Simulation summary

Crystal	Space group	Case	Functional	Atomic volume [Å3/atom]	experimental value
TiTe (titanium telluride)	Pnma	-	MACE-MPA-0 (machine-learned potential)	21.4	TiTe (P63/mmc): volume = 20.34 Å³/atom (diffraction)
VTa2Nb2	P-1	-	HSE	17.1	-
Cu2In	Cmcm	+1.5% biaxial strain in the (001) plane	CHGNet 0.3.0 (machine-learned potential)	16.0	-
KMg<sub>4</sub>SbBi<sub>2</sub>	P4/mmm	-	WC	31.1	-
Ba<sub>2</sub>CaNbS<sub>6</sub> (barium calcium niobium sulfide)	C2/m	-	r²SCAN	25.9	-
rock salt SnP	Fm-3m	-	SG4	20.7	-
CsKRb2Na4Te4	I4mm	-	r²SCAN+D4	37.4	-
zinc blende Sn<sub>0.5</sub>Ge<sub>0.5</sub>	-	-	GFN1-xTB (tight binding)	28.3	-
Sc-Zn-Al compound Sc<sub>2</sub>ZnAl	Cmmm	-	PET-OMAD-S (machine-learned potential)	18.4	-
Zr-Nb compound Zr<sub>4</sub>Nb<sub>3</sub>	I4/mmm	-	HSE	20.6	-
Nb<sub>2</sub>AuC (niobium gold carbide)	P6<sub>3</sub>/mmc	-	LDA	14.4	-
Zn2ZrTiO6	R3	-	r²SCAN+rVV10	10.9	-
Ru2Si	Fm-3m	-	LDA	14.1	-
K<sub>2</sub>SrSnS<sub>4</sub> (potassium strontium tin sulfide)	I-42m	-	r²SCAN	27.1	-
PdF<sub>4</sub> (palladium fluoride)	Fdd2	under biaxial strain of +2.4% in the (001) plane	MACE-MPA-0+D3(BJ) (machine-learned potential)	13.7	unstrained PdF4 (Fdd2): volume = 12.57 Å³/atom (diffraction)
CoGe	Pnma	-2% biaxial strain in the (010) plane	GGA-PBEsol	12.7	-
Sr-Ir-Cu compound Sr<sub>2</sub>IrCu	R3m	-	HSE	31.5	-
Li<sub>3</sub>Fr<sub>2</sub>I<sub>2</sub>Br<sub>3</sub>	C2/m	-	r²SCAN	35.7	-
Ga<sub>2</sub>In<sub>2</sub>STe<sub>3</sub>	P3m1	-	r²SCAN+D3(BJ)	30.7	-
Li<sub>3</sub>NbO<sub>4</sub> (lithium niobium oxide)	I4/mmm	under biaxial strain of -0.75% in the (110) plane	LDA	8.4	unstrained Li3NbO4 (C2/m): volume = 9.48 Å³/atom (300 K, diffraction)
Sr<sub>2</sub>CuO<sub>3</sub> (strontium copper oxide)	Immm	under biaxial strain of +2.4% in the (001) plane	GGA-PBEsol	14.7	unstrained Sr2CuO3 (Immm): volume = 14.54 Å³/atom (diffraction)
Ti3FeRh2	P4/mmm	-	HSE03	14.0	-
SrCd2O3	Immm	-	r²SCAN	14.9	-
Pd5Pt	P4/mmm	-	WC	14.6	-